{"compound": "Ba2LaI7", "space_group": "R-3m, no. 166", "method": "r2SCAN meta-GGA", "density [g cm⁻³]": 2.88, "energy above the lowest-energy combination of other phases [meV atom⁻¹]": 101, "E_coh per atom [eV per atom]": 3.54}
{"compound": "RbK2Ag3Sb2", "space_group": "R-3m", "method": "HSE06 hybrid DFT", "computed VBM–CBM gap [eV]": 1.78}
{"compound": "RbLi2F3", "space_group": "Pbcn, no. 60", "method": "r2SCAN meta-GGA", "density [g cm⁻³]": 3.31, "energy above the lowest-energy combination of other phases [meV atom⁻¹]": 9, "E_coh per atom [eV per atom]": 4.15}
{"compound": "stannite Cu2MnSnS4", "space_group": "I-42m", "method": "DFT (PBE)", "net magnetization [μB/atom]": 0.00, "lab value": "saturation moment per atom 0.5875 μB (in a saturating field, 1.4 K, vibrating-sample magnetometry)"}
{"compound": "orthorhombic calcium manganese oxide", "method": "r2SCAN+U+rVV10", "volume per atom [Å3/atom]": 10.2}
{"compound": "CsAgAs2O6", "space_group": "P1, no. 1", "method": "r2SCAN meta-GGA", "net magnetization [μB/atom]": 0.00}
{"compound": "Ti3Zn", "space_group": "Pm-3m", "method": "r2SCAN meta-GGA", "bulk modulus B_0 [GPa]": 116}
{"compound": "Eu3Pt3SiP2", "space_group": "P-6m2", "method": "r2SCAN+U", "total-energy difference between valence configurations (trivalent minus divalent) [eV per ion]": 0.36, "(V_divalent − V_trivalent)/V_divalent [%]": 8.2}
{"compound": "GdOsGa3", "space_group": "Pm-3m, no. 221", "method": "r2SCAN meta-GGA", "E_f [eV per atom]": -0.51}
{"compound": "FeB2O3F2", "space_group": "P2/c", "method": "r2SCAN+U", "density [g cm⁻³]": 3.51, "energy above the lowest-energy combination of other phases [meV atom⁻¹]": 86}
{"compound": "LiCaVO4", "space_group": "Cmcm, no. 63", "method": "r2SCAN meta-GGA", "computed minimum direct band gap [eV]": 4.03}
{"compound": "MnFe2Ir4", "space_group": "I4/mmm, no. 139", "method": "r2SCAN meta-GGA", "E_f [eV per atom]": -0.19}
{"compound": "rubidium iron tetrafluoride", "space_group": "P-62m, no. 189", "system": "double counting: following, kelvin: 600", "method": "PBEsol+DMFT at 600 K", "magnetic-ion share of the DMFT DOS at the gap edge where that share is smaller (0 if gapless or if a wide band sets the gap) [%]": 51}
{"compound": "Ni2InGa2", "space_group": "P-3m1, no. 164", "method": "r2SCAN meta-GGA", "density [g cm⁻³]": 8.17, "energy above the lowest-energy combination of other phases [meV atom⁻¹]": 69, "E_coh per atom [eV per atom]": 3.77, "electronic density of states at the Fermi level N(E_F) [per eV per atom]": 0.30}
{"compound": "Zr3Se2S4", "space_group": "P3m1", "method": "r2SCAN+rVV10", "volume per atom [Å3/atom]": 23.8}
{"compound": "SnGeS2", "space_group": "P63mc", "method": "r2SCAN+rVV10", "density [g cm⁻³]": 4.49, "energy above the lowest-energy combination of other phases [meV atom⁻¹]": 82, "E_coh per atom [eV per atom]": 3.75}
{"compound": "Cs2Ni3S4", "space_group": "Fddd, no. 70", "method": "r2SCAN+rVV10", "E_f [eV per atom]": -0.91}
{"compound": "Nb3SBr7", "space_group": "P3m1, no. 156", "method": "HSE06 hybrid DFT", "computed minimum direct band gap [eV]": 1.60}
{"compound": "La2Au2Sn", "space_group": "P4/mbm", "method": "r2SCAN meta-GGA", "shear modulus μ [GPa]": 24.9, "Young's modulus (Y) [GPa]": 67}
{"compound": "C2/c iron(II) metasilicate clinopyroxene", "method": "r2SCAN+U", "net magnetization [μB/atom]": 0.00}
{"compound": "K2CoF4", "space_group": "I4/mmm", "method": "r2SCAN+U", "computed minimum direct band gap [eV]": 3.51}
{"compound": "KMgP", "space_group": "P6_3/mmc, no. 194", "method": "r2SCAN meta-GGA", "computed minimum direct band gap [eV]": 1.59}
{"compound": "Mn2Ge3O8", "space_group": "P6_3/mmc, no. 194", "method": "r2SCAN+U+rVV10", "volume per atom [Å3/atom]": 10.8}
{"compound": "Cs2Al5F17", "space_group": "Amm2, no. 38", "method": "a learned potential, on a structure that the potential relaxed and DFT didn't", "MLIP-relaxed volume (no DFT relaxation) [Å3/atom]": 13.94, "MLIP formation energy (MLIP-relaxed structure, no DFT relaxation) [eV per atom]": -3.752, "ML-potential decomposition energy (negative if stable, structure relaxed by the potential and not by DFT) [meV atom⁻¹]": 59}